Computed values

* monoclinic K3Cr2P3S12 [P21/c]: DFT (PBE) (remark: it relaxed far from the starting structure) volume per atom 29.0 Å^3/atom; vs experimental value: volume = 26.15 Å³/atom (diffraction)
* zinc-blende InP: HSE06+D3 transverse optical phonon frequency at the Γ point 315 cm⁻¹; vs experimental value: zone-centre TO phonon = 307 cm⁻¹ (zincblende, 298 K)
* orthorhombic PdSe2 [Pbca]: r2SCAN+D4 volume per atom 22.3 Å^3/atom; vs experimental value: volume = 21.20 Å³/atom (diffraction)
* chalcopyrite CdGeAs2 [I-42d]: DFT (PBE) volume per atom 26.3 Å^3/atom